First-principles data

crystal	symmetry	case	theory	Pourbaix decomposition energy at pH 5.5 and 0.7 V [eV/atom]	fraction of atoms, not counting oxygen and hydrogen, that pass into solution or the gas phase at pH 5.5 and a potential of 0.7 V [%]	volume ratio of oxygen-containing solid products to the parent phase at pH 5.5 and 0.7 V
hexagonal Lu-Pd-Pb compound LuPdPb	P-62m	pH: 5.5	a Pourbaix diagram (r2SCAN, with tabulated energies of ions and oxides)	2.51	67	0.0